Simulation summary

alpha-LiAlO2 in R-3m, +0.5% biaxial strain in the (11-20) plane / DFT-LDA / c: 14.04 angstrom / D_calc: 3.486 g cm⁻³ / ⟨d_NN⟩: 1.944 angstrom / shortest bond length from Li to its first coordination sphere: 2.080 angstrom / longest center-to-vertex distance in the Li coordination polyhedron: 2.086 angstrom / ε_⊥ (normal to the (11-20) plane): -0.144 % [expt.: unstrained LiAlO2 (R-3m): a = 2.799, c = 14.18 Å; unstrained LiAlO2 (α, R-3m): density = 3.4 g/cm³ (theoretical density)]
AlB2-type ScB2 in P6/mmm / DFT (PBEsol) / in-plane ρ_0 × λ (⊥ c): 9.063 10⁻¹⁶ Ω m² / bulk resistivity × MFP, c direction: 10.88 10⁻¹⁶ Ω m²